DFT results

crystal  space group  system  functional  remark  result  expt.
cadmium telluride (CdTe)  -  -  PBE+D3(BJ)  -  average volume per atom 35.2 Å3/atom  volume 34.01 Å³/atom (diffraction)
orthorhombic palladium diselenide  -  neutral Se vacancy defect, 24-atom cell, Se-rich  optB88-vdW  doubtful: it includes the strain energy of another functional's geometry  formation energy E_f 1.20 eV  -
6R-calcium disilicide(11-20)  R-3m  7.7 Å film  r2SCAN  doubtful: it includes the strain energy of another functional's geometry  surface energy 0.99 J/m²  -
double perovskite strontium copper tellurate  -  -  HSEsol  -  theoretical highest occupied to lowest unoccupied eigenvalue gap 2.845 eV; highest spin magnetic moment among all atomic sites 0.747 μ_B  ordered moment 0.69 μB (for Cu, at 1.5 K, by neutron diffraction)
GaAl5P6  Pm  neutral P vacancy defect (site 6 of 6), 24-atom cell, from the pure elements  r2SCAN  doubtful: it includes the strain energy of another functional's geometry  formation energy E_f 4.53 eV  -
In3Al2PAs4(010)  Cm  6.3 Å film  PBE  -  electron affinity 4.62 eV  -
Pb2HfTiO6  Amm2  Nb-on-Hf substitution, 1 in 4  PBE  doubtful  net μ_spin per cell 0.327 μ_B; highest spin magnetic moment among all atomic sites 0.076 μ_B  -
strontium zirconate (SrZrO3)  Imma  -  PBE  -  formation energy -3.32 eV/atom  SrZrO3 (Pnma): formation enthalpy -1767.3 kJ/mol (298 K)
VSn2(010)  Fddd  4.7 Å film  PBE  -  DOS within ~0.2 eV of E_F 0.962 states/eV per atom  -
ordered Mg0.25Zn0.75O  R3m  -  PBE+D3(BJ)  doubtful: it includes the strain energy of another functional's geometry  formation energy -1.71 eV/atom  -
Ti2Mo2CN  Imm2  (100) surface, 6.3 Å film  SevenNet-0 (machine-learned potential)  -  surface energy 1.89 J/m²  -
In3TeSeS  Cm  -  HSE06  -  theoretical E_gap 0.97 eV  -
FeNiSi2  Pmn2_1  -  PBEsol  -  compression modulus 206 GPa  -
HfWO4(010)  Cmmm  14.0 Å film  PBE  -  work function φ 3.47 eV  -
palladium selenite (PdSeO3)  P2_1/m  nanosheet, 1 layer  GLLB-SC  -  directionally averaged hole effective mass (harmonic mean) 2.202 mₑ  -
CdSe  Fm-3m  (001) surface, 14.3 Å film  LDA  doubtful: it includes the strain energy of another functional's geometry  surface energy 0.44 J/m²  -
AuInNI  C2  -  PBE  doubtful: the gap is so narrow that the bands may be crossed or inverted  theoretical E_gap 0.08 eV  -
8H-zinc sulfide  P6_3mc  -  PBE0@PBE  -  theoretical widest band gap in the vicinity of the Fermi level 4.179 eV; theoretical highest occupied to lowest unoccupied eigenvalue gap 4.179 eV  band gap 3.83 eV (8H)
MgCdZn2Sn2O8  C2/m  -  PBEsol  -  excess enthalpy over a mechanical mixture of Imma MgZnSnO4 and Imma CdZnSnO4 9.520 meV per atom  -
Al3PAs2(11-20)  P3m1  5.9 Å film  PBEsol  -  surface energy 0.91 J/m²  -
tetragonal PbTiO3  P4mm  Bi substituting for Ti, 12.5% Bi  LDA  -  net μ_spin per cell 1 μ_B; highest spin magnetic moment among all atomic sites 0.223 μ_B  -
ordered TiCl1.5Br1.5  -  Sn-on-Ti substitution in a sheet, 1 in 8  RPBE  -  theoretical highest occupied to lowest unoccupied eigenvalue gap 0.019 eV  -
indium(I) chloride (InCl)  -  film with its surfaces parallel to the (001) planes, about 9 Å thick, with Li for the outermost In  HSE06  -  valence band maximum below the vacuum level 6.33 eV  -
CsKAgInCl6  F-43m  -  LDA  -  average volume per atom 26.1 Å3/atom  -
BiSbS3  R3m  nanosheet, 2 layers  PBE+D3(BJ)  -  mean nearest-neighbour distance 2.734 Å; thickness d from the bottommost to the topmost atom 15.71 Å; mean interlayer d-spacing 9.143 Å  -
CsCl-type TiFe  -  Ag-on-Fe substitution, 1 in 16  r2SCAN  doubtful: it includes the strain energy of another functional's geometry  energy of substitution 2.06 eV  -
Ca3AsCl3  Pm-3m  O-on-Cl substitution, 1 in 12  PBEsol  -  theoretical widest band gap in the vicinity of the Fermi level 1.868 eV; theoretical highest occupied to lowest unoccupied eigenvalue gap 0.000 eV  -
LiBeAs  P4/nmm  Se substituting for As, 1 in 8  PET-OMat-S (machine-learned potential)  -  energy of substitution -0.08 eV  -
nickel monosilicide (NiSi)  Pmmn  (010) facet, 9.8 Å film  LDA  -  DOS within ~0.2 eV of E_F 0.363 states/eV per atom  -
CaCo2P2(100)  I4/mmm  5.7 Å film  LDA  -  work function φ 4.21 eV  -
SrAl2Si2(10-11)  P-3m1  6.5 Å film  r2SCAN  -  valence band maximum below the vacuum level 3.59 eV  -
rock-salt tin telluride(001)  Fm-3m  12.8 Å film  PBE  -  electron affinity 3.61 eV  SnTe (cubic, Fm-3m): electron affinity 4.5 eV (298 K)